When the (11-20) facet of α-aluminum hydride (4.5 Å thick layer) is calculated with DFT-PBE, the calculated minimum vertical band gap is 3.096 eV. When bulk AlH3 (R-3c) is measured, the optical gap is 3.72 eV (powder, UV-vis diffuse reflectance absorption edge).
We ran DFT (LDA) on a thin film exposing the (110) face of LaAu intermetallic (ca. 10 Å thick) and found that its average DOS within approximately ±0.2 eV of the Fermi level is 0.923 states/eV per atom.
We ran DFT (LDA) on the point defect V<sub>Ga</sub> (q = 0) in indium gallium phosphide In<sub>2</sub>GaP<sub>3</sub> in #44 (supercell size: 30 atoms, reference: pure elements) (remark: doubtful: it includes the strain energy of another functional's geometry) and found that its defect formation enthalpy ΔH<sub>f</sub> is 4.4 eV.
When the magnesium cadmium zinc oxide Mg<sub>2</sub>CdZnO<sub>4</sub> in #38 is calculated with DFT (r2SCAN), the minimum optical phonon frequency ω<sub>min</sub> at the Γ point (imaginary modes negative) is 41.30 cm^-1.